First-principles data

| crystal | symmetry | system | functional | remark | highest phonon wavenumber at q = 0 (without LO–TO splitting) [cm-1] | experiment |
|---|---|---|---|---|---|---|
| tetragonal Ga1 P1 Pt5 | P4/mmm, no. 123 | ε = -4.5% along [110], all other strain components zero | PBEsol | without LO-TO splitting | 401 | - |
| hexagonal As1 Rb1 Zn1 | P-6m2, no. 187 | - | PBEsol | without LO-TO splitting | 238 | - |
| monoclinic Br1 Cl2 Tl1 | Cm, no. 8 | pressurized to 4.5 GPa | rVV10 | without LO-TO splitting | 249 | - |
| monoclinic Ge1 Hf1 O4 | P2_1/c, no. 14 | - | r2SCAN | without LO-TO splitting | 813 | - |
| orthorhombic indium niobate (InNbO4) | Pnc2, no. 30 | -2.4% biaxial strain parallel to (001) | PBEsol | without LO-TO splitting | 837 | unstrained InNbO4 (P2/c): highest zone-centre phonon 817 cm⁻¹ (powder, Raman spectroscopy) |
| trigonal ordered Sn0.25Ge0.625Si0.125 | P3m1, no. 156 | uniaxial [0001] strain of -3% | r2SCAN | without LO-TO splitting | 394 | - |
| tetragonal Ba1 Cd2 Pt2 | I4/mmm, no. 139 | pressurized to 3 GPa | r2SCAN | without LO-TO splitting | 155 | - |
| InGa3P3Sb | R3m | +0.5% biaxial strain in the (0001) plane | GFN1-xTB (tight binding) | without LO-TO splitting | 353 | - |
| hexagonal C1 Ga1 V2 | P6_3/mmc, no. 194 | uniaxial [11-20] strain of +2.4% | PET-OMat-S (machine-learned potential) | without LO-TO splitting | 680 | - |
| tetragonal Br5 K2 Ni1 | I4mm, no. 107 | - | SevenNet-l3i5 (machine-learned potential) | without LO-TO splitting | 225 | - |
| TaSi2C3 | P3m1 | +2% uniaxial strain along [0001], other dimensions held | PBEsol | without LO-TO splitting | 748 | - |
| CoSi | Pnma | +0.5% uniaxial strain along [010] | r2SCAN | without LO-TO splitting | 465 | unstrained CoSi (P213): highest zone-centre phonon 420 cm⁻¹ (single crystal, infrared reflectivity) |
| tetragonal YC2 | I4/mmm | +1% uniaxial strain along [110] | HSE06 | without LO-TO splitting | 1721 | - |
| rhombohedral Al1 H6 Mn1 | R-3, no. 148 | - | PET-OMat-S (machine-learned potential) | without LO-TO splitting | 1798 | - |
| SnGeIn2S5 | R3m | - | rVV10 | without LO-TO splitting | 287 | - |
| K2LiIrCl6 | I4/m | on the lattice of Rb2LiIrCl6 | HSE06 | without LO-TO splitting | 327 | - |